{"formula": "tetragonal Ag2BeGeTe4", "sg": "I-4", "xc": "HSE06+D3", "formation enthalpy [eV/atom]": -0.16}
{"formula": "CdZn4Te5", "sg": "I-4", "xc": "hybrid DFT (HSE06)", "formation enthalpy [eV/atom]": -0.61}
{"formula": "rock salt barium polonide", "xc": "DFT (r2SCAN)", "formation enthalpy [eV/atom]": -1.88}
{"formula": "GaSb3O6", "sg": "Cmc21", "xc": "r2SCANh", "formation enthalpy [eV/atom]": -1.42}
{"formula": "Ta3NbSe2", "sg": "P4mm", "xc": "vdW-DF-cx", "formation enthalpy [eV/atom]": -0.51}
{"formula": "triclinic GeLi2O4Rb2", "sg": "P-1", "xc": "DFT (r2SCAN)", "formation enthalpy [eV/atom]": -1.99}
{"formula": "tetragonal In4MgSc3", "sg": "I4/mmm", "xc": "DFT-PBEsol", "formation enthalpy [eV/atom]": -0.43}
{"formula": "cubic palladium triphosphide (PdP3)", "sg": "Im-3", "xc": "DFT (r2SCAN)", "formation enthalpy [eV/atom]": -0.29}
{"formula": "CaBi2", "sg": "Cmcm", "xc": "DFT-PBEsol", "formation enthalpy [eV/atom]": -0.60}
{"formula": "trigonal platinum ditelluride (PtTe2)", "sg": "P-3m1", "xc": "DFT (r2SCAN)", "formation enthalpy [eV/atom]": -0.43, "experiment": "formation enthalpy = -14 kcal/mol (298 K)"}
{"formula": "K2CuNbS4", "sg": "Fddd", "xc": "r2SCAN+rVV10", "formation enthalpy [eV/atom]": -1.23}
{"formula": "Ba3Gd2O7", "sg": "I4/mmm", "xc": "DFT (r2SCAN)", "formation enthalpy [eV/atom]": -2.91}
{"formula": "rhombohedral C3NZr4", "sg": "R-3m", "xc": "DFT (r2SCAN)", "formation enthalpy [eV/atom]": -1.28}
{"formula": "tetragonal Co8Si", "sg": "I4/mmm", "xc": "DFT (r2SCAN)", "formation enthalpy [eV/atom]": -0.05}
{"formula": "orthorhombic potassium orthonitrate (K3NO4)", "sg": "Pnma", "xc": "hybrid DFT (HSE06)", "formation enthalpy [eV/atom]": -1.04}
{"formula": "orthorhombic Mn3Sn2", "sg": "Pnma", "xc": "DFT (r2SCAN)", "formation enthalpy [eV/atom]": -0.06}
{"formula": "rhombohedral AsCdGaS", "sg": "R3m", "xc": "HSE06+D3", "formation enthalpy [eV/atom]": -0.57}
{"formula": "Tl7Pb5", "sg": "Pmm2", "xc": "DFT (r2SCAN)", "formation enthalpy [eV/atom]": -0.01}
{"formula": "Nb2MoOs", "sg": "F-43m", "xc": "DFT (r2SCAN)", "formation enthalpy [eV/atom]": -0.15}
{"formula": "tetragonal MgPd2Pt5", "sg": "I4/mmm", "xc": "r2SCAN+rVV10", "formation enthalpy [eV/atom]": -0.34}
{"formula": "hexagonal BaSb", "sg": "P-62m", "xc": "DFT (r2SCAN)", "formation enthalpy [eV/atom]": -1.23}
{"formula": "α-TiO", "sg": "C2/m", "xc": "DFT (r2SCAN)", "formation enthalpy [eV/atom]": -2.75, "experiment": "formation enthalpy = -519.61 kJ/mol (s-A (low-temperature), 298 K)"}
{"formula": "tetragonal CuGaHg2S4", "sg": "I-4", "xc": "r2SCAN+rVV10", "formation enthalpy [eV/atom]": -0.46}
{"formula": "tetragonal lithium nitridoborate (Li3BN2)", "sg": "P42/mnm", "xc": "optB86b-vdW", "formation enthalpy [eV/atom]": -0.94, "experiment": "formation enthalpy = -0.9233 eV/atom (high-temperature oxide melt drop solution calorimetry)"}